Calculated properties

Q: What does DFT-HSE06 give for Ti5WGa2 [I4/mmm] (remark: doubtful: the average over energy may be far from the value at the Fermi level itself, and can even change the other way)?
A: The density of states within about 0.2 eV of the Fermi energy is 0.573 states/eV per atom.

Q: What does DFT-PBEsol give for ScZrCoZn [P4mm] (+4.5% shear strain between [001] and [100]) (remark: doubtful: two programs disagree under PBEsol)?
A: The density of states within about 0.2 eV of the Fermi energy is 0.854 states/eV per atom and the largest local spin magnetic moment μ_spin is 0.608 Bohr magnetons.

Task: estimate the OFR2 result for IrIn6 [P4/mmm] (+3% biaxial strain in the (110) plane).
Answer: density of states within about 0.2 eV of the Fermi energy 0.479 states/eV per atom

Q: What does DFT-PBEsol give for awaruite (Ni3Fe) (-2% uniaxial strain along [110])?
A: The density of states within about 0.2 eV of the Fermi energy is 0.741 states/eV per atom, the mean carrier speed at the Fermi energy is 2.967 10⁵ m/s, the near-E_F spin polarization is -57.66 %, the largest local spin magnetic moment μ_spin is 2.854 Bohr magnetons, the strain energy per atom is 4.222 meV atom⁻¹ and the applied uniaxial stress (σ > 0 for tension) is -6.776 GPa.
Measurements on unstrained Ni3Fe (Pm-3m) find an ordered moment of 2.97 μB (for Fe, neutron diffraction).

Task: estimate the DFT-PBEsol result for W2Ru [P4/mmm] (on the lattice of Ta2Ru).
Answer: density of states within about 0.2 eV of the Fermi energy 1.431 states/eV per atom, isotropically averaged Drude plasma energy 4.577 eV, free-carrier plasma energy in the ab plane 4.876 eV, Drude plasma frequency for light polarized along c 3.911 eV, product of resistivity and electron mean free path, averaged over directions 8.367 10⁻¹⁶ Ω m² and ρ_0λ within the basal plane 7.117 10⁻¹⁶ Ω m²

Q: What does r²SCAN+rVV10 give for MgIr2Ga [P4/mmm] (+1.5% biaxial strain in the (100) plane)?
A: The density of states within about 0.2 eV of the Fermi energy is 0.256 states/eV per atom, the mean carrier speed at the Fermi energy is 9.404 10⁵ m/s, the strain energy per atom is 7.350 meV atom⁻¹ and the average in-plane stress (σ_xx + σ_yy)/2 (tensile > 0) is 5.539 GPa.

Q: What does DFT-r2SCAN give for Hf3TiIn [Imm2]?
A: The density of states within about 0.2 eV of the Fermi energy is 0.951 states/eV per atom.

Q: What does PBEsol+SOC give for CrNi5 [P4/mmm]?
A: The density of states within about 0.2 eV of the Fermi energy is 1.552 states/eV per atom, the largest local spin magnetic moment μ_spin is 0.605 Bohr magnetons and the maximum absolute m_orb over all atomic sites is 0.045 Bohr magnetons.

Q: What does r²SCAN+D3(BJ)-ATM give for BaAgCu [P-6m2]?
A: The density of states within about 0.2 eV of the Fermi energy is 0.416 states/eV per atom, the mean carrier speed at the Fermi energy is 5.609 10⁵ m/s, the isotropically averaged Drude plasma energy is 4.085 eV, the free-carrier plasma energy in the ab plane is 4.419 eV, the Drude plasma frequency for light polarized along c is 3.317 eV and the product of resistivity and electron mean free path, averaged over directions is 21.44 10⁻¹⁶ Ω m².

Q: What does r²SCAN+SOC give for AuIn2 [P4/nmm]?
A: The density of states within about 0.2 eV of the Fermi energy is 0.351 states/eV per atom.

Q: What does r²SCAN+rVV10 give for Zn2GaAl2 [P2/m]?
A: The density of states within about 0.2 eV of the Fermi energy is 0.309 states/eV per atom.

Task: estimate the HSE12s+SOC result for Y3Au2Ga [P4/mmm] (+0.75% uniaxial strain along [100]).
Answer: density of states within about 0.2 eV of the Fermi energy 0.462 states/eV per atom, strain energy per atom 0.430 meV atom⁻¹ and applied uniaxial stress (σ > 0 for tension) 0.624 GPa

Q: What does MS-B86bl give for Hf6CNO [P312] (-3% uniaxial strain along [1-100])?
A: The density of states within about 0.2 eV of the Fermi energy is 0.664 states/eV per atom.

Q: What does r²SCAN+SOC give for NbNi [P4/mmm] (on the lattice of VNi)?
A: The density of states within about 0.2 eV of the Fermi energy is 0.594 states/eV per atom and the largest local spin magnetic moment μ_spin is 0.005 Bohr magnetons.

Task: estimate the DFT (LDA) result for Pt2CuAl [P4/mmm].
Answer: density of states within about 0.2 eV of the Fermi energy 0.182 states/eV per atom and mean carrier speed at the Fermi energy 5.916 10⁵ m/s

Task: estimate the DFT-PBEsol result for Ti2Fe [Cmcm].
Answer: density of states within about 0.2 eV of the Fermi energy 0.767 states/eV per atom

Q: What does HISS give for CoCu2 [P-62m]?
A: The density of states within about 0.2 eV of the Fermi energy is 0.242 states/eV per atom, the near-E_F spin polarization is -13.56 % and the largest local spin magnetic moment μ_spin is 1.981 Bohr magnetons.

Q: What does DFT (LDA) give for BaCdAl2Si [Imm2]?
A: The density of states within about 0.2 eV of the Fermi energy is 0.270 states/eV per atom.

Task: estimate the DFT-HSE06 result for Nb2PtAu [P4/mmm] (remark: doubtful).
Answer: density of states within about 0.2 eV of the Fermi energy 0.419 states/eV per atom and mean carrier speed at the Fermi energy 5.351 10⁵ m/s

Q: What does r²SCAN+SOC give for LuCoPO [P4/nmm] (+1.5% biaxial strain in the (001) plane)?
A: The density of states within about 0.2 eV of the Fermi energy is 0.212 states/eV per atom, the largest local spin magnetic moment μ_spin is 0.573 Bohr magnetons and the maximum absolute m_orb over all atomic sites is 0.011 Bohr magnetons.

Q: What does DFT-r2SCAN give for ScZr4Mg [Cmmm]?
A: The density of states within about 0.2 eV of the Fermi energy is 1.172 states/eV per atom.

Q: What does DFT-r2SCAN give for W2TiC3 [Cm]?
A: The density of states within about 0.2 eV of the Fermi energy is 0.492 states/eV per atom, the isotropically averaged Drude plasma energy is 2.517 eV and the product of resistivity and electron mean free path, averaged over directions is 21.23 10⁻¹⁶ Ω m².

Task: estimate the DFT (LDA) result for Ir3Zn [I4/mmm].
Answer: density of states within about 0.2 eV of the Fermi energy 0.541 states/eV per atom and mean carrier speed at the Fermi energy 4.762 10⁵ m/s

Task: estimate the HISS+SOC result for NbCdBr4 [C2/m].
Answer: density of states within about 0.2 eV of the Fermi energy 0.117 states/eV per atom

Task: estimate the GAM result for NiCuPb2 [P-3m1].
Answer: density of states within about 0.2 eV of the Fermi energy 0.646 states/eV per atom and mean carrier speed at the Fermi energy 6.440 10⁵ m/s

Task: estimate the optB88-vdW result for Cd3MgO4 [Pmmm] (on the lattice of Ca3MgO4).
Answer: density of states within about 0.2 eV of the Fermi energy 0.094 states/eV per atom

Q: What does DFT (LDA) give for GeSi2C2Sn [P3m1]?
A: The density of states within about 0.2 eV of the Fermi energy is 0.143 states/eV per atom.

Q: What does DFT-r2SCAN give for HfVCN [P-6m2] (remark: doubtful: the average over energy may be far from the value at the Fermi level itself, and can even change the other way)?
A: The density of states within about 0.2 eV of the Fermi energy is 0.170 states/eV per atom.

Q: What does LAK give for TaNiSi [F-43m] (at 15 GPa)?
A: The density of states within about 0.2 eV of the Fermi energy is 0.621 states/eV per atom and the mean carrier speed at the Fermi energy is 4.276 10⁵ m/s.

Task: estimate the AM05 result for YZrZn2 [Fm-3m].
Answer: density of states within about 0.2 eV of the Fermi energy 1.085 states/eV per atom and mean carrier speed at the Fermi energy 2.349 10⁵ m/s

Q: What does DFT-HSE06 give for Ta2WNb2 [I4mm]?
A: The density of states within about 0.2 eV of the Fermi energy is 0.980 states/eV per atom.

Q: What does LAK give for TiW [Amm2]?
A: The density of states within about 0.2 eV of the Fermi energy is 0.934 states/eV per atom.